Benchmark for EuZn2P2 (P-3m1)

Lattice constant c
- expt.: 7.008 Å (trigonal CaAl2Si2-type, 300 K, powder XRD Rietveld refinement)
- expt.: 7.002 Å (trigonal anti-La2O3 (CaAl2Si2) type, single crystal, 213 K, single-crystal X-ray diffraction)
- expt.: 7.01 Å (powder, Guinier X-ray diffraction)
- expt.: 6.983 Å (15 K, powder XRD)
- calculated, HSE06+D3: 6.853 Å
- calculated, r²SCAN+rVV10: 6.849 Å
- calculated, vdW-DF3-opt2: 6.786 Å
- calculated, GGA-PBEsol: 6.723 Å
- calculated, r²SCAN+D3: 6.833 Å
- calculated, vdW-DF-cx: 6.753 Å
- calculated, rev-vdW-DF2: 6.801 Å
- calculated, HSE: 7.008 Å
- calculated, LDA: 6.636 Å
- calculated, RPBE: 6.967 Å
- calculated, HSEsol: 6.913 Å
- calculated, r²SCAN: 6.89 Å
- calculated, PBE+D3: 6.742 Å
- calculated, PBE0: 7.004 Å

Net moment
- expt.: 1.36 μB (saturation moment per atom, trigonal CaAl2Si2-type, single crystal, 2 K, SQUID magnetisation isotherm)
- expt.: 1.4 μB (saturation moment per atom, trigonal anti-La2O3 (CaAl2Si2) type, single crystal, in a saturating field, magnetisation versus field)
- calculated, PBE0: 1.4 μB/atom
- calculated, r²SCAN+D3: 1.4 μB/atom
- calculated, GGA-PBE: 1.4 μB/atom
- calculated, r²SCAN+rVV10: 1.4 μB/atom
- calculated, vdW-DF2: 1.39 μB/atom
- calculated, rev-vdW-DF2: 1.398 μB/atom
- calculated, GGA-PBEsol: 1.398 μB/atom
- calculated, B3LYP: 1.4 μB/atom
- calculated, rVV10: 1.396 μB/atom
- calculated, LDA: 1.396 μB/atom
- calculated, HSE06+D3: 1.4 μB/atom
- calculated, HSE: 1.4 μB/atom
- calculated, vdW-DF3-opt2: 1.398 μB/atom
- calculated, r²SCAN: 1.4 μB/atom

Lattice constant a
- expt.: 4.087 Å (300 K, powder XRD)
- expt.: 4.087 Å (trigonal CaAl2Si2-type, experimental lattice parameter from earlier work)
- expt.: 4.086 Å (single crystal, 293 K, single-crystal XRD)
- calculated, GGA-PBEsol: 4.019 Å
- calculated, vdW-DF2: 4.232 Å
- calculated, revPBE: 4.121 Å
- calculated, revPBE+D3: 3.996 Å
- calculated, r²SCAN: 4.059 Å
- calculated, GGA-PBE: 4.087 Å
- calculated, LDA: 3.977 Å
- calculated, vdW-DF3-opt2: 4.055 Å
- calculated, PBE0: 4.086 Å
- calculated, HSEsol: 4.043 Å
- calculated, RPBE: 4.134 Å
- calculated, PBE+D3: 4.024 Å
- calculated, B3LYP: 4.147 Å
- calculated, HSE: 4.089 Å